BrSSb in C2/m, monoclinic, at p = 2 GPa
functional: r²SCAN+D3(BJ)
average volume per atom: 25.3 Å³/atom
measured: BrSSb (Pnma) at ambient pressure: volume 26.18 Å³/atom (diffraction)

BaIn3Mg in I-4m2, tetragonal, +0.5% biaxial strain parallel to (001)
functional: r2SCAN
lowest q = 0 optical phonon frequency ν_opt (minus sign if imaginary): 47.03 cm^-1

Fe2Ge2La in I4/mmm, tetragonal
functional: PBEsol+DMFT
largest screened d-shell local moment in the paramagnetic phase: 0.474 Bohr magnetons
instantaneous d-shell moment (maximum over sites): 1.829 Bohr magnetons
quasiparticle mass enhancement: 1.517

Mg2NbPd3 in P4/mmm, tetragonal, -1% biaxial strain parallel to (100)
functional: HSE06
lowest q = 0 optical phonon frequency ν_opt (minus sign if imaginary): 85.12 cm^-1

Fe2LaSi2 in I4/mmm, tetragonal
functional: HSE06
theoretical band gap: 0.00 eV

HfLi2Se5Sr2 in C2/m, monoclinic, -1% biaxial strain parallel to (001)
functional: LDA
theoretical minimum direct band gap: 0.906 eV

Hf2NiAg in Fm-3m
functional: SCAN
DOS near EF (about ±0.2 eV): 1.052 states/eV per atom
average vF: 3.623 10⁵ m/s

Ce2H4Te in R-3m, rhombohedral
functional: r2SCAN
DOS near EF (about ±0.2 eV): 1.803 states/eV per atom
spin polarization ratio near the Fermi energy: 100 %
largest single-site spin moment (m_max): 0.882 Bohr magnetons

B4BiP2Sb in P-4m2, tetragonal
functional: PBEsol+D3
lowest q = 0 optical phonon frequency ν_opt (minus sign if imaginary): 88.69 cm^-1

Na2TiCrTe4 in P2/m
functional: optB88-vdW
spin polarization ratio near the Fermi energy: 98.52 %
largest single-site spin moment (m_max): 3.280 Bohr magnetons

AlO7Si2Y in C2, monoclinic
functional: r2SCAN
density: 3.927 g/cc
average distance from each atom to its closest neighbor: 1.697 Å
a: 6.526 Å
lattice constant b: 8.219 Å
lattice constant c: 4.551 Å
conventional unit-cell parameter β: 100.2 deg

ordered TiCd0.75Hg0.25 in I4/mmm, tetragonal
functional: MACE-MPA-0 (machine-learned potential)
lowest q = 0 optical phonon frequency ν_opt (minus sign if imaginary): 70.19 cm^-1

LaYGaSn in Amm2, on the lattice of LaYGaAl
functional: SCAN
DOS near EF (about ±0.2 eV): 0.766 states/eV per atom
average vF: 2.877 10⁵ m/s

Al2PSb in P3m1
functional: PBE0
theoretical band gap: 1.56 eV

CuAu-ordered CuAlSe2 in P-4m2
functional: HSEsol+SOC
theoretical minimum direct band gap: 1.976 eV
measured: CuAlSe2 (I-42d): band gap 2.72 eV (298 K, direct)

MgCu2HfTe4 in I-42m, -3% biaxial strain in the (001) plane
functional: PBEsol
theoretical band gap: 0.59 eV